Computed values

Q: What does DFT-PBEsol give for monoclinic Ge3Hf3N8 (space group Pm)?
A: The calculated minimum direct band gap is 1.332 eV.

Task: estimate the DFT-PBE result for tetragonal Y6Mn7Al16 (space group I4/mmm).
Answer: unit-cell parameter a 8.908 Å and c 12.93 Å

Q: What does SevenNet-l3i5 (machine-learned potential) give for hexagonal cobalt monosilicide (space group P63/mmc) (initial structure: wurtzite)?
A: The structural energy difference relative to the P213 form is 690.0 meV atom⁻¹.

In the lab, GeS0.5Se0.5 (alloy, Pnma) shows a band gap of 1.28 eV (optical absorption).
Q: What does HSE06@PBE give for monoclinic ordered GeS0.5Se0.5 (space group P21/m)?
A: The calculated band gap E_g is 1.42 eV.